Simulation summary

According to vdW-DF-C09, Al3In3N4P2 (#8) has a formation energy from the elements of -0.55 eV atom⁻¹.
According to DFT-LDA, Pt2SnS6 (#162) (-1% biaxial strain in the (0001) plane) has a harmonic mean of the directional hole effective masses of 0.764 m0.
According to GGA-PBEsol, TaW (Pm-3m) has a single-crystal elastic constant C44 of 80.86 GPa, a Hill-averaged Poisson ratio of 0.350, an isotropic aggregate VP of 4.549 km s⁻¹, an isotropic aggregate VS of 2.186 km s⁻¹ and a Debye temperature from elastic wave velocities of 287.1 K.
At the AM05+SOC level, CsCl-type SiRu (Pm-3m) (-1.6% biaxial strain in the (001) plane) shows a near-Fermi-level density of states (DOS, window half-width ≈ 0.2 eV) of 0.110 states/eV per atom, an E_strained − E_unstrained of 12.47 meV per atom and an average in-plane stress (tensile positive) of -10.34 GPa.
At the GGA-PBE level, AlInYN3 (#156) shows a cell volume per atom of 12.1 Å³/atom.
At the PBEsol+D3 level, GaInPAs (#156) (-2.4% biaxial strain in the (0001) plane) (remark: without LO-TO splitting) shows an ω_max(Γ) of 342 cm⁻¹.
According to GFN1-xTB (tight binding), ZrS2 (P21/c) (+2.4% biaxial strain in the (001) plane, other dimensions held) (remark: doubtful) has a CBM effective mass of 3.35 m0.
According to GGA-PBEsol, Bi2O2S (#139) (on the lattice of Bi2O2Se) has a mean nearest-neighbour distance of 2.509 angstrom and an avg. NN distance at the S site (20 neighbors) of 3.517 angstrom.
According to MACE-MPA-0 (machine-learned potential), SnTiTe4 (#74) has a formation energy from the elements of -0.42 eV atom⁻¹.
According to GGA-PBEsol, AuPdCoFe (#47) (+1.5% shear strain between [001] and [100]) has a near-Fermi-level density of states (DOS, window half-width ≈ 0.2 eV) of 0.862 states/eV per atom, an avg. Fermi velocity vF of 3.133 10⁵ m/s, a spin polarization near the Fermi level of -68.46 %, a highest spin moment of any atom of 3.009 μ_B, an E_strained − E_unstrained of 1.174 meV per atom and a shear stress σs of 1.903 GPa.
At the DFT-LDA level, MoHf2SnS8 (#156) shows a formation energy from the elements of -1.22 eV atom⁻¹.
At the rigid-ion Morse (force field) level, MgZnSn2O6 (R3) shows a VRH shear modulus G of 64.35 GPa, a Hill-averaged Young's modulus of 168.8 GPa, a single-crystal elastic constant C11 of 288.2 GPa, a single-crystal elastic constant C12 of 115.1 GPa, a single-crystal elastic constant C13 of 81.46 GPa and a single-crystal elastic constant C33 of 228.0 GPa.
According to GGA-PBEsol, ordered In0.5Ga0.5P (#8) has a cell volume per atom of 22.6 Å³/atom.
At the RPBE level, AgLiTa2O6 (Cmmm) shows a CBM effective mass of 0.43 m0.
According to CHGNet 0.3.0 (machine-learned potential), Ni2CoMn (#47) (+0.5% uniaxial strain along [001]) has a cell volume per atom of 11.1 Å³/atom.
At the GGA-PBE level, ordered Zr0.75Ti0.25Se2 (#38) shows a calculated direct band gap of 0.719 eV.
According to CHGNet 0.3.0 (machine-learned potential), B2 AlNi (#221) (on the lattice of IrAl) has a bulk modulus of 87 GPa. Measurements on unstrained AlNi (Pm-3m) find a bulk modulus of 166 GPa.
At the GGA-PBEsol level, Ge3Sb2Se3Te3 (C2/m) (+2.4% biaxial strain in the (001) plane, other dimensions held) shows a mean nearest-neighbour distance of 2.801 angstrom, a shortest center-to-vertex distance in the Te coordination polyhedron of 2.877 angstrom and a d_max from Te to its first coordination shell of 3.080 angstrom.
At the GGA-PBE level, Ta8N5 (#65) shows a mass per unit volume of 15.29 g/cc, a mean nearest-neighbour distance of 2.178 angstrom, a unit cell dimension a of 6.130 angstrom, a b-axis lattice constant of 8.778 angstrom, a lattice parameter c of 6.124 angstrom and an average distance from the Ta site to its first coordination shell of 2.184 angstrom.
According to vdW-DF-cx, In3Ni9C (#123) has a near-Fermi-level density of states (DOS, window half-width ≈ 0.4 eV) of 0.782 states/eV per atom.
According to vdW-DF-C09, cubic SrZrO3 (Pm-3m) has a cell volume per atom of 14.2 Å³/atom. When SrZrO3 (Pnma) is measured, the volume is 13.79 Å³/atom (diffraction).
At the GGA-PBE level, 6H-SiC (started as P63mc (form 1)) (remark: doubtful: it includes the strain energy of another functional's geometry) shows an energy relative to the Imm2 phase of -677.3 meV per atom.
According to GGA-PBE, delafossite AgCoO2 (R-3m) has a mass per unit volume of 7.529 g/cc, a mean nearest-neighbour distance of 2.111 angstrom, a unit cell dimension a of 2.848 angstrom, a lattice parameter c of 18.73 angstrom and an avg. NN distance at the Ag site (6 neighbors) of 2.700 angstrom. In the lab, it shows a = 2.873, c = 18.336 Å (3-layer polytype, powder).
At the PBE0@PBE level, willemite-II Si3N4 (+3% biaxial strain in the (111) plane, other dimensions held) shows a calculated Eg of 5.71 eV. When unstrained Si3N4 (amorphous) is measured, the band gap is 5.0 eV (298 K).